Calculated properties

At the PET-OMAD-S (machine-learned potential) level, GeSi3C3Sn (C2, no. 5) (+4.5% (001) biaxial strain, out-of-plane dimension fixed) shows a ΔE vs. the undeformed cell of 53.68 meV atom⁻¹ and a direction-averaged in-plane stress σip (positive for tension) of 12.52 GPa. According to rev-vdW-DF2, Cd3Br4Cl2 (P-1, no. 2) (biaxially strained by -2.4% in the (100) plane) has an electron band mass of 0.28 m₀. According to PBE, BaCaLaAsO6 (F-43m) has an electron band mass of 0.43 m₀. At the r2SCAN level, Ni2AuSn (P42/mmc, no. 131) shows a formation energy of 0.00 eV per atom. According to rev-vdW-DF2, WReS4 (P-6m2) (at 4.5 GPa) has a volume of 16.5 Å³/atom. At the r2SCAN level, Li4WO4 (I4/m, no. 87) (remark: doubtful: it includes the strain energy of another functional's geometry) shows a formation energy of -2.05 eV per atom. At the rSCAN level, Zr3GeO8 (Pmmm, no. 47) shows an electron band mass of 1.01 m₀. According to AM05, ordered Cd0.5Hg0.5S (Ima2, no. 46) has a volume of 25.0 Å³/atom. According to PBE, In2GaNAs2 (P3m1, no. 156) has a formation energy of 0.15 eV per atom. According to PBEsol, BaCuSeF (P4/nmm) has an electron band mass of 0.43 m₀. According to PBE, ordered IrGe0.5Si0.5 (P21, no. 4) (biaxially strained by +1.5% in the (001) plane) has a lattice constant a of 4.918 Å, a b-axis length of 4.910 Å, a c lattice constant of 4.773 Å, a density of 13.98 g/cc, an average nearest-neighbor distance ⟨dNN⟩ of 2.511 Å and a shortest Ge nearest-neighbour distance of 2.498 Å. According to r2SCAN, Mn2AgAl (P4/mmm, no. 123) (ferromagnetically ordered) has a DOS near EF (about ±0.4 eV) of 0.618 states/eV per atom, a spin polarization around the Fermi energy of -51.23 % and a highest spin magnetic moment among all atomic sites of 3.270 μB. According to PBE, SnSe2 (Fd-3m, no. 227) (with the lattice vectors of SnS2) (remark: doubtful) has a DOS near EF (about ±0.4 eV) of 0.199 states/eV per atom. According to rSCAN, Pt2ZnAg (P4/mmm) (-3% biaxial strain in the (001) plane, other dimensions held) (remark: doubtful) has a Fermi-surface average of vF of 6.079 10⁵ m/s. According to LDA (VWN), ordered ZnS0.5Se0.5 (P-4m2, no. 115) has a theoretical E_gap of 1.44 eV. At the PBEsol level, ordered Sc0.75In0.25N (R-3m, no. 166) shows an electron band mass of 0.41 m₀. According to PBEsol, trigonal BaSi2 (P-3m1) has a lowest optical phonon frequency at Γ (imaginary shown as negative) of 143.7 1/cm. According to PBEsol, tetragonal ZrO2 (biaxially strained by +3.6% in the (001) plane) has a volume of 11.7 Å³/atom. In experiments on unstrained ZrO2 (P42/nmc), the volume is 11.16 Å³/atom (diffraction). At the PBEsol level, D022 ZrAl3 (I4/mmm) (remark: doubtful) shows a Fermi-surface average of vF of 5.947 10⁵ m/s and an in-plane Drude plasma frequency of 4.675 eV. According to SevenNet-l3i5 (machine-learned potential), NaLuPd6O8 (Pm-3, no. 200) has a volume of 12.3 Å³/atom. At the LDA level, a sheet of Ge3SSe5 (on the lattice of Pt3SSe5) (remark: doubtful) shows a DOS near EF (about ±0.2 eV) of 0.225 states/eV per atom. At the PBEsol level, LiEuHfWO6 (F-43m, no. 216) shows a density of 8.102 g/cc, an average nearest-neighbor distance ⟨dNN⟩ of 2.124 Å, a lattice constant a of 7.969 Å and an average of the 12 shortest interatomic distances from the Li site of 2.818 Å. According to RPBE, rock-salt YN (Fm-3m) has a theoretical lowest direct bandgap of 0.697 eV. When YN (Fm-3m) is measured, the smallest direct gap is 1.45 eV (powder, optical absorption edge). According to MACE-MPA-0 (machine-learned potential), HfN (P63/mmc, no. 194) (+2.4% [0001] uniaxial strain) has a ΔE vs. the undeformed cell of 9.114 meV atom⁻¹ and a stress along the uniaxial loading direction (positive for tension) of 10.28 GPa. According to HSE06@PBE, high-temperature clinoenstatite (MgSiO3) (C2/c, no. 15) (-0.5% [100] uniaxial strain) has a theoretical E_gap of 6.36 eV. In the lab, unstrained MgSiO3 (enstatite, Pbca) shows a band gap of 8.8 eV (300 K, normal-incidence specular reflectance). At the PBEsol level, ordered Cd0.5Zn0.5S (P-6m2, no. 187) shows a volume of 21.5 Å³/atom. According to PBE, HfFe2 (Fd-3m, no. 227) (NM calculation) has a theoretical E_gap of 0.00 eV. According to PBE, Ir2P (Fm-3m) has a volume of 14.5 Å³/atom. In the lab, Ir2P (Fm-3m) shows a volume of 14.19 Å³/atom (diffraction). According to r2SCAN, Zr2N2O (P21/m) (+3% biaxial strain in the (001) plane) has a theoretical lowest direct bandgap of 1.918 eV. At the PBEsol level, Pb2ZrSnO6 (P4/mmm, no. 123) shows a volume of 13.9 Å³/atom. At the LDA level, wurtzite BP (P63mc) (-0.5% biaxial strain in the (0001) plane) shows a lowest optical phonon frequency at Γ (imaginary shown as negative) of 218.5 1/cm. According to PBEsol, Pb2Hg3Te5 (I-4m2, no. 119) has a lattice constant a of 4.704 Å, a c lattice constant of 35.25 Å, a density of 7.044 g/cc and an average nearest-neighbor distance ⟨dNN⟩ of 2.917 Å.